Task: estimate the PBEsol result for H4NF (space group P63mc).
Answer: bulk modulus 33 GPa

Task: estimate the SevenNet-l3i5 (machine-learned potential) result for Hg2Be2S3Se (space group P3m1, #156) (remark: without LO-TO splitting).
Answer: highest zone-center phonon frequency 592 cm⁻¹

Q: What does PBEsol give for the zinc ruthenium phosphide ZnRuP2 (space group R3m, #160)?
A: The volume is 18.4 Å³ per atom.

Q: What does SevenNet-0 (machine-learned potential) give for the barium zinc nitride Ba2ZnN2 (space group I4/mmm, #139)?
A: The volume is 23.2 Å³ per atom.
Experiment gives Ba2ZnN2 (I4/mmm) a volume of 22.51 Å³/atom (diffraction).

Task: estimate the PBE result for Cd2HgS2Se (space group P3m1, #156).
Answer: elastic constant C44 13.82 GPa, Poisson's ratio (Hill average) 0.356, longitudinal speed of sound in a polycrystal 3.519 km/s, transverse speed of sound in a polycrystal 1.661 km/s and elastic Debye temperature 184.5 K

Task: estimate the GW (G₀W₀@PBEsol) result for the magnesium zinc oxide MgZnO2 (space group P3m1, #156) (+3% uniaxial strain along [0001]).
Answer: computed smallest direct gap 3.489 eV
Measurements on MgZnO2 (alloy, P63mc) find a band gap of 4.5 eV (film).

Q: What does r²SCAN+D3(BJ) give for AlBN2 (space group Pmm2, #25) (at 4 GPa)?
A: The lattice constant a is 2.732 Å, the lattice constant b is 6.268 Å, the lattice constant c is 9.906 Å, the density is 2.577 g/cm³, the mean distance to the nearest neighbour is 1.536 Å and the shortest distance from N to its first shell of neighbours is 1.410 Å.

Task: estimate the rVV10 result for Ge2Al2O5 (space group P-3m1) (on the lattice of Ge2Ga2O5).
Answer: mean electron effective mass 0.82 electron masses